Computed values

With PET-MAD-S 1.6 (machine-learned potential), we obtain for GeSi5C5Sn (space group P3m1) (biaxially strained by -0.8% in the (0001) plane) (remark: without LO-TO splitting) a top optical phonon of 912 cm⁻¹.

Calculations on LaIrPt (space group P-6m2) (on the lattice of LaIrNi) with DFT-PBEsol yield a resistivity times mean free path, ρλ (in the basal plane) of 35.31 10⁻¹⁶ Ω m² and a resistivity times mean free path, ρλ (along c) of 54.62 10⁻¹⁶ Ω m².

With PBEsol+DMFT, we obtain for 1T-titanium ditelluride (space group P-3m1) (+1.5% uniaxial strain parallel to [1-100]) a largest lasting moment of a d shell in the paramagnet of 0.114 μB, a largest instantaneous moment of a d shell of 1.543 μB and a mass enhancement of the quasiparticles of 1.155.

Calculations on HfZrPtS6 (hafnium zirconium platinum sulfide) (space group P3m1) (biaxially strained by +0.75% in the (0001) plane) with r2SCAN+D3(BJ) yield a volume of 21.4 Å³ per atom.

Calculations on LuLaMgSiO6 (space group R3) with DFT-r2SCAN yield an energy of formation of -3.38 eV per atom.

Calculations on Hf3TiRh2 intermetallic (space group P4mm) with DFT-PBEsol yield a lowest optical phonon at the zone centre (negative if imaginary) of 65.14 cm⁻¹.

With DFT-PBEsol, we obtain for CdBeZn2S4 (cadmium beryllium zinc sulfide) (space group P3m1) ([1-100]–[0001] shear strain: +4.5%) a lowest optical phonon at the zone centre (negative if imaginary) of 42.37 cm⁻¹, a mean electronic relative permittivity of 5.980 and a long-wavelength refractive index (mean over directions) of 2.446.

With MS0, we obtain for hexagonal molybdenum phosphide a volume of 14.3 Å³ per atom. When it is measured, the volume is 14.35 Å³/atom (diffraction).